Task: estimate the DFT-LDA result for Co2B (I4/mcm) (+1% biaxial strain in the (001) plane).
Answer: mean atomic volume 8 Å³ per atom
As measured, unstrained Co2B (I4/mcm) has a volume of 8.85 Å³/atom (diffraction).